| Compound | Space group | Case | Method | Remark | Result | measured |
|---|---|---|---|---|---|---|
| argutite (GeO₂) | - | - | GGA-PBEsol | - | c33 533.6 GPa; c44 142.2 GPa; Poisson's ratio from the Hill-averaged bulk and shear moduli 0.257; longitudinal sound speed in the polycrystalline material 8.155 km s⁻¹; aggregate shear-wave velocity VS 4.661 km s⁻¹; Debye temperature from elastic constants 730.0 K | C33 = 599.4 GPa (single crystal, ultrasonics), C44 = 161.5 GPa (single crystal, ultrasonics), Poisson's ratio = 0.26 (tetragonal), longitudinal speed of sound = 8.56 km/s (rutile, 293 K, Hill average of single-crystal elastic constants, ultrasonic pulse), transverse speed of sound = 4.9 km/s (rutile, 298 K), Debye temperature = 773.3 K (rutile, 293 K, from elastic constants, Hill average of single-crystal elastic constants, ultrasonic pulse) |
| CoRuSi4 | I41/amd | - | MACE-MPA-0 (machine-learned potential) | without LO-TO splitting | highest phonon wavenumber at q = 0 (without LO–TO splitting) 383 cm^-1 | - |
| cubic SrSeO₄ | F4̄3m | lattice parameters set to BaSeO₄ values | GGA-PBE | doubtful | hole effective mass mh* harmonically averaged over directions 2.140 m0 | - |
| hexagonal Mo₂ReNbS₈ | P6̄m2 | - | rVV10 | - | density 5.323 g/cm3; mean nearest-neighbour distance 2.450 angstrom; lattice constant a 3.278 angstrom; unit-cell edge length c 24.39 angstrom; mean bond length between the Re site and its 6 nearest neighbours 2.418 angstrom | - |